Simulation summary

1. Mg2GeSe4 (Fd-3m): SevenNet-0 (machine-learned potential) formation enthalpy -0.74 eV atom⁻¹
2. Cs2KYBr6 (No. 225), +3.6% biaxial strain in the (001) plane, other dimensions held: HSE06 hybrid DFT computed minimum direct energy gap 5.281 eV, ΔE vs. the undeformed cell 10.07 meV/atom, mean in-plane normal stress in the tension-positive convention 0.978 GPa
3. Zn3Ga3Si2TaO14 (P321), on the lattice of Zn3Al3Si2TaO14: r2SCAN meta-GGA (remark: doubtful) hole conductivity effective mass (directional harmonic mean) 7.181 m₀
4. YPd2 (No. 227): PET-OMat-S (machine-learned potential) incompressibility 114 GPa
5. Cs2NaMnH6 (No. 164): mBJ total magnetic moment per atom 0.20 Bohr magnetons per atom
6. MnAu9Ni2 (P4/mmm): OFR2 computed electronic band gap 0.00 eV
7. MnRhPtNi (No. 47): OFR2 total magnetic moment per atom 1.04 Bohr magnetons per atom
8. Ti3Pt3Ge2Si (No. 44): HLE17 computed minimum direct energy gap 1.004 eV
9. C6H8N2O2 (No. 14), -2% biaxial strain in the (010) plane: rVV10 mean atomic volume 8.2 Å3/atom; vs experiment: unstrained C6H8N2O2 (P21/c): volume = 9.31 Å³/atom (293 K, diffraction)
10. Cd8Mg2SeSTe8 (No. 1), at 3 GPa: PET-OMat-S (machine-learned potential) mean atomic volume 31.7 Å3/atom
11. AgInP2SeS5 (P1): PET-MAD-S 1.6+D3(BJ) (machine-learned potential) incompressibility 29 GPa
12. L12 TiCo3, +3% biaxial strain in the (110) plane: DFT-LDA (remark: doubtful) mean atomic volume 11.1 Å3/atom; vs experiment: unstrained TiCo3 (Pm-3m): volume = 11.80 Å³/atom (diffraction)
13. Mn2CoIn (F-43m), -1.2% biaxial strain in the (001) plane: GGA-PBEsol (remark: doubtful) density of states within about 0.2 eV of the Fermi energy 0.579 states/eV per atom, average electron speed at the Fermi level 1.781 10⁵ m/s, spin polarization ratio near the Fermi energy 12.40 %, largest atomic spin magnetic moment 3.068 μB, ΔE vs. the undeformed cell 1.650 meV/atom, mean in-plane normal stress in the tension-positive convention -1.308 GPa
14. TiW2Mo4Al (No. 166), R-3m order with 100% unlike pairs: PET-OMat-S (machine-learned potential) mean atomic volume 15.7 Å3/atom
15. AmOCl (No. 129), +2.25% uniaxial strain along [110], other dimensions held: AM05+U total magnetic moment per atom 2.00 Bohr magnetons per atom
16. MgCu2ZnO4 (No. 25), Pmm2 order with 33% unlike pairs: r2SCAN meta-GGA mean atomic volume 10.9 Å3/atom